Calculated properties

crystal & space group & case & experiment & method & remark & result \\
\hline
B2 RuAl & Pm3̄m, No. 221 & - & density = 7.95 g/cm³ (B2), a = 2.992 Å (diffraction) & PBEsol & - & density 8.062 g cm⁻³; average nearest-neighbour interatomic distance 2.578 Å; lattice parameter a 2.977 Å; mean bond length between the Ru site and its 8 nearest neighbours 2.578 Å \\
cubic double perovskite Sr₂NiWO₆ & - & - & Sr2NiWO6 (tetragonal double perovskite, I4/m): density = 6.97 g/cm³ (powder, nanostructure, 292 K, X-ray density, nanocrystalline, 49 nm crystallites, XRD Rietveld refinement) & PBEsol & - & density 7.067 g cm⁻³; average nearest-neighbour interatomic distance 2.098 Å; lattice parameter a 7.846 Å; mean bond length between the Ni site and its 6 nearest neighbours 2.004 Å \\
AlB₂Sb₃ & P3m1, No. 156 & - & - & rVV10 & - & density 5.522 g cm⁻³; average nearest-neighbour interatomic distance 2.422 Å; lattice parameter a 3.739 Å; unit-cell edge length c 20.56 Å; mean bond length between the Sb site and its 3 nearest neighbours 2.465 Å \\
TaWSe₄ & P3̄m1, No. 164 & - & W0.50Ta0.50Se2 (alloy, CdCl2 type, R-3m): density = 8.999 g/cm³ (powder, X-ray density) & r2SCAN+D3(BJ) & - & density 8.822 g cm⁻³; average nearest-neighbour interatomic distance 2.561 Å; lattice parameter a 3.376 Å; unit-cell edge length c 25.96 Å; mean bond length between the Ta site and its 6 nearest neighbours 2.576 Å \\
GeScInTe₄ & Cccm, No. 66 & - & - & PBE & - & density 5.789 g cm⁻³; average nearest-neighbour interatomic distance 2.951 Å; lattice parameter a 8.331 Å; lattice constant b 12.08 Å; unit-cell edge length c 8.466 Å \\
C15 RbBi₂ & - & (001) plane strained biaxially by -1% & - & PBE & - & density 7.308 g cm⁻³; average nearest-neighbour interatomic distance 3.599 Å; shortest Rb–neighbor distance in the first coordination shell 3.998 Å; longest Rb–neighbour distance in the first coordination sphere 4.205 Å; strain perpendicular to the (001) plane 1.847 % \\
SnZn₅S₃Se₃ & P3m1, No. 156 & - & - & PBE & - & density 4.537 g cm⁻³; average nearest-neighbour interatomic distance 2.441 Å; lattice parameter a 3.986 Å; unit-cell edge length c 20.71 Å; mean bond length between the Sn site and its 4 nearest neighbours 2.808 Å \\
NbPtSe₄ & P2/m, No. 10 & - & - & PBE+D3(BJ) & - & density 7.824 g cm⁻³; average nearest-neighbour interatomic distance 2.554 Å; lattice parameter a 5.660 Å; lattice constant b 3.626 Å; unit-cell edge length c 6.245 Å; interaxial angle β in the conventional cell 90.78 deg \\
LiBiGe2O6 & P4/mmm & - & - & PBE & - & density 6.946 g cm⁻³; average nearest-neighbour interatomic distance 2.035 Å; lattice parameter a 3.774 Å; unit-cell edge length c 7.675 Å; mean bond length between the Ge site and its 6 nearest neighbours 1.905 Å \\
ordered Ga₀.₆In₀.₄Sb & Imm2, No. 44 & - & - & PBEsol & - & density 5.630 g cm⁻³; average nearest-neighbour interatomic distance 2.683 Å; lattice parameter a 4.445 Å; lattice constant b 22.17 Å; unit-cell edge length c 6.271 Å; mean bond length between the In site and its 4 nearest neighbours 2.805 Å \\
PbSiGe₂ & R3m, No. 160 & - & - & PBEsol & - & density 6.066 g cm⁻³; average nearest-neighbour interatomic distance 2.484 Å; lattice parameter a 4.168 Å; unit-cell edge length c 20.77 Å; mean bond length between the Pb site and its 4 nearest neighbours 2.665 Å \\
3C-SiC & F-43m & - & density = 3.2 g/cm³ (cubic, 298 K), a = 4.35 Å (fcc) & PBE & - & density 3.171 g cm⁻³; average nearest-neighbour interatomic distance 1.896 Å; lattice parameter a 4.379 Å; minimum distance from Si to any other atom 1.896 Å \\
HfW & P4/mmm, No. 123 & - & - & PBEsol & - & density 16.54 g cm⁻³; average nearest-neighbour interatomic distance 2.792 Å; lattice parameter a 2.792 Å; unit-cell edge length c 4.667 Å; mean bond length between the Hf site and its 12 nearest neighbours 2.968 Å \\
YGaAl₂O₆ & R32, No. 155 & R3-ordered, unlike-pair fraction 75% & - & PBE & - & density 4.903 g cm⁻³; average nearest-neighbour interatomic distance 1.948 Å; lattice parameter a 5.151 Å; unit-cell edge length c 27.29 Å \\
YHg & R3̄m, No. 166 & - & - & r2SCAN & - & density 8.630 g cm⁻³; average nearest-neighbour interatomic distance 3.123 Å; lattice parameter a 3.807 Å; unit-cell edge length c 13.31 Å; minimum distance from Hg to any other atom 3.123 Å \\
MoTi₂VO₈ & Cmm2, No. 35 & - & - & PBE & - & density 4.755 g cm⁻³; average nearest-neighbour interatomic distance 1.913 Å; lattice parameter a 6.575 Å; lattice constant b 6.619 Å; unit-cell edge length c 5.948 Å; mean bond length between the Mo site and its 6 nearest neighbours 1.988 Å \\
KAuH₂O₂ & Pm, No. 6 & - & - & PBEsol & - & density 5.831 g cm⁻³; average nearest-neighbour interatomic distance 1.445 Å; lattice parameter a 3.040 Å; lattice constant b 4.159 Å; unit-cell edge length c 6.221 Å; interaxial angle β in the conventional cell 102.1 deg \\
FeSbO4 & F222 & - & FeSbO4 (rutile, P42/mnm): density = 6 g/cm³ (powder) & PBE & - & density 5.220 g cm⁻³; average nearest-neighbour interatomic distance 2.002 Å; lattice parameter a 5.530 Å; lattice constant b 5.532 Å; unit-cell edge length c 10.05 Å; mean bond length between the Sb site and its 6 nearest neighbours 1.999 Å \\
Bi2Te3-type In2Te3 & R-3m & - & a = 4.27, c = 29.65 Å (tetradymite type, high-pressure phase); In2Te3 (α, sphalerite, F-43m): density = 5.79 g/cm³ & PBE+D3(BJ) & - & density 6.785 g cm⁻³; average nearest-neighbour interatomic distance 2.951 Å; lattice parameter a 4.286 Å; unit-cell edge length c 28.27 Å; minimum distance from In to any other atom 2.906 Å \\
CrPbSTe & R3m, No. 160 & - & - & PBEsol & not the ground state & density 7.670 g cm⁻³; average nearest-neighbour interatomic distance 2.685 Å; lattice parameter a 3.511 Å; unit-cell edge length c 25.49 Å; mean bond length between the Cr site and its 6 nearest neighbours 2.520 Å \\
ordered Ta₀.₅Nb₀.₅SbO₅ & Pm, No. 6 & - & - & PBE & - & density 5.679 g cm⁻³; average nearest-neighbour interatomic distance 1.935 Å; lattice parameter a 3.879 Å; lattice constant b 3.921 Å; unit-cell edge length c 13.03 Å; interaxial angle β in the conventional cell 90.13 deg \\
HgBe₃S₃Se & P3m1, No. 156 & - & - & PBE & - & density 4.715 g cm⁻³; average nearest-neighbour interatomic distance 2.186 Å; lattice parameter a 3.621 Å; unit-cell edge length c 12.49 Å; mean bond length between the Be site and its 4 nearest neighbours 2.180 Å \\
CdSiN₂ & R3m, No. 160 & - & - & PBEsol & - & density 5.766 g cm⁻³; average nearest-neighbour interatomic distance 1.833 Å; lattice parameter a 3.133 Å; unit-cell edge length c 17.13 Å; mean bond length between the Cd site and its 4 nearest neighbours 2.182 Å \\
Ru2CoNi & P-6m2 & - & - & PBEsol & - & density 11.12 g cm⁻³; average nearest-neighbour interatomic distance 2.511 Å; lattice parameter a 2.611 Å; mean bond length between the Ru site and its 12 nearest neighbours 2.567 Å \\